{"formula": "AlSiP3", "sg": "Pnma", "case": "(100) surface, 5.9 Å film", "xc": "HSE06", "remark": "doubtful: the cells may differ in a second way, such as a distortion that only some of them made, so their differences needn't come from the stated change", "computed direct band gap [eV]": 1.970}
{"formula": "Ba5B4O10F2", "sg": "C2/c", "case": "Si substituting for B (site 2 of 2), 1 in 8", "xc": "LDA", "net spin magnetization integrated over the cell [Bohr magnetons]": 1, "maximum local spin moment [Bohr magnetons]": 0.172}
{"formula": "intermetallic ZrCuGa", "sg": "No. 216", "case": "(110) face, d_slab = 8.4 Å", "xc": "PBEsol", "workfunction [eV]": 3.94}
{"formula": "Ga₂GeSe", "sg": "No. 122", "xc": "r²SCAN", "cell parameter a [Å]": 5.730, "unit-cell parameter c [Å]": 11.58, "mass per unit volume [g cm⁻³]": 5.083, "nearest-neighbor distance averaged over all atoms [Å]": 2.457, "average distance d_avg from Ge to the 4 nearest atoms [Å]": 2.421}
{"formula": "strontium copper germanide (SrCuGe)", "sg": "No. 194", "case": "(112̄0) face, d_slab = 8.3 Å", "xc": "HSE06", "computed band gap [eV]": 0.00}
{"formula": "lanthanum chromium arsenide (LaCrAs₂)", "sg": "No. 166", "xc": "HSE06", "remark": "doubtful: it includes the strain energy of another functional's geometry", "enthalpy of formation [eV/atom]": -1.05}
{"formula": "H2MnPCO6", "sg": "C2/m", "case": "Si substituting for P, 1 in 4", "xc": "HISS", "computed widest DOS gap near the Fermi level E_F [eV]": 3.692, "computed HOMO-LUMO energy gap ΔE_HL [eV]": 0.000, "net spin magnetization integrated over the cell [Bohr magnetons]": 19, "maximum local spin moment [Bohr magnetons]": 4.460}
{"formula": "plutonium nickel carbide (PuNiC₂)", "sg": "No. 38", "xc": "PET-OMat-S (machine-learned potential)", "atomic volume [Å³/atom]": 12.4}
{"formula": "Sn₂GeSi₉", "sg": "No. 156", "case": "neutral Va_Sn (next to 3 Ge and 1 Si), 48-atom supercell", "xc": "r²SCAN", "avg. 1NN radial relaxation around the defect (+ outward, − inward) [Å]": -0.466, "max. displacement of host atoms [Å]": 0.567}
{"formula": "intermetallic Nb₁₁W", "sg": "No. 71", "case": "neutral Va_Nb (site 3 of 5), 36-atom supercell", "xc": "r²SCAN", "remark": "doubtful: the result may have an error that comes from the set-up or the analysis", "avg. 1NN radial relaxation around the defect (+ outward, − inward) [Å]": -0.044}
{"formula": "Zn₃S₂Te", "sg": "No. 44", "case": "(010) face, d_slab = 11.9 Å", "xc": "HSEsol", "ionization potential (IP) [eV]": 5.62}
{"formula": "chromium palladium telluride (CrPd₅Te)", "sg": "No. 123", "case": "S_Te, 1 in every 4 substituted", "xc": "HSE06", "remark": "not the ground state", "net spin magnetization integrated over the cell [Bohr magnetons]": 15.15, "maximum local spin moment [Bohr magnetons]": 3.612}
{"formula": "intermetallic MnRh₅In₄", "sg": "No. 123", "case": "(101) face, d_slab = 9.3 Å", "xc": "r²SCAN", "γ_surf [J/m^2]": 2.02}
{"formula": "intermetallic V₃Cu", "sg": "No. 65", "case": "(010) face, d_slab = 5.8 Å", "xc": "vdW-DF-C09", "workfunction [eV]": 4.24}
{"formula": "ZrFeNi2Pd2", "sg": "Imm2", "xc": "PBEsol+DMFT", "computed band gap [eV]": 0.00}
{"formula": "intermetallic HfTa₅Mn₆", "sg": "No. 65", "case": "(010) face, d_slab = 6.5 Å", "xc": "PBEsol", "net magnetization [μ_B/atom]": 0.44}
{"formula": "nickel germanide (Ni₃Ge₂)", "sg": "No. 166", "case": "(101̄1) face, d_slab = 8.3 Å", "xc": "HSE06", "remark": "doubtful: it includes the strain energy of another functional's geometry", "γ_surf [J/m^2]": 1.51}
{"formula": "intermetallic BaMgZn₂", "sg": "No. 166", "case": "Ag_Mg, dopant: Ag, 12.5%", "xc": "r²SCAN", "electronic DOS in a window of about ±0.4 eV centered on the Fermi energy [states/eV per atom]": 0.656}
{"formula": "intermetallic Nb₃W₂Mo", "sg": "No. 99", "case": "(110) face, d_slab = 6.8 Å", "xc": "PBEsol", "computed band gap [eV]": 0.00}
{"formula": "ScAlO3", "sg": "P21/m", "case": "(010) surface, 8.1 Å film", "xc": "HSE12s", "computed direct band gap [eV]": 5.198}
{"formula": "cesium potassium bromide (CsK₂Br₃)", "sg": "No. 164", "xc": "LDA", "reciprocal of the direction-averaged inverse hole effective mass [m0]": 1.418}
{"formula": "RhPtGe2", "sg": "Pmn21", "case": "(010) surface, 11.1 Å film", "xc": "r²SCAN", "γ_surf [J/m^2]": 2.03}
{"formula": "BeIn₂GeN₄", "sg": "No. 121", "xc": "HSE06", "average electron effective mass [m0]": 0.18}
{"formula": "B2 RuAl", "case": "Cd_Ru, 1 in every 16 substituted", "xc": "r2SCAN+rVV10", "energy of substitution [eV]": 0.92}
{"formula": "WSi₇GeC₇", "sg": "No. 8", "case": "pair in the middle configuration", "xc": "SevenNet-0 (machine-learned potential)", "remark": "doubtful: the cells may differ in a second way, such as a distortion that only some of them made, so their differences needn't come from the stated change", "E(pair) − E(isolated defects) [eV]": -0.901}
{"formula": "intermetallic MnNi₃", "sg": "No. 139", "case": "(100) face, d_slab = 7.0 Å", "xc": "LDA", "remark": "not the ground state", "net magnetization [μ_B/atom]": 1.15}
{"formula": "intermetallic Sc₃Rh₂Al", "sg": "No. 123", "case": "(110) face, d_slab = 9.1 Å", "xc": "PET-OMAD-S (machine-learned potential)", "γ_surf [J/m^2]": 1.49}
{"formula": "Ga₂AlN₂P", "sg": "No. 44", "case": "neutral Al_P, 30-atom supercell", "xc": "PBEsol", "computed widest DOS gap near the Fermi level E_F [eV]": 0.510, "computed HOMO-LUMO energy gap ΔE_HL [eV]": 0.510}
{"formula": "nickel niobium oxide (NiNbO₄)", "sg": "No. 12", "case": "(001) face, d_slab = 18.4 Å", "xc": "r²SCAN", "electronic DOS in a window of about ±0.2 eV centered on the Fermi energy [states/eV per atom]": 0.150, "spin polarization P close to the Fermi level [%]": 95.31, "maximum local spin moment [Bohr magnetons]": 1.174}
{"formula": "CuAgZnZrSe₄", "sg": "No. 5", "xc": "SG4", "atomic volume [Å³/atom]": 23.9}
{"formula": "indium gallium aluminum phosphide (InGa₂Al₂P₅)", "sg": "No. 8", "case": "neutral Va_P (next to 1 Al, 2 Ga and 1 In), 30 atoms per supercell, pure elements as reference", "xc": "MACE-MPA-0 (machine-learned potential)", "ΔE_f [eV]": 2.55}
{"formula": "TbRh2Ge2", "sg": "I4/mmm", "xc": "HSE06", "remark": "doubtful: the run may have ended in a false, metastable or unconverged electronic or spin state", "net magnetization [μ_B/atom]": 1.19, "experiment": "saturation moment per atom 1.76 μB (in a saturating field, 1.5 K, extraction magnetometry)"}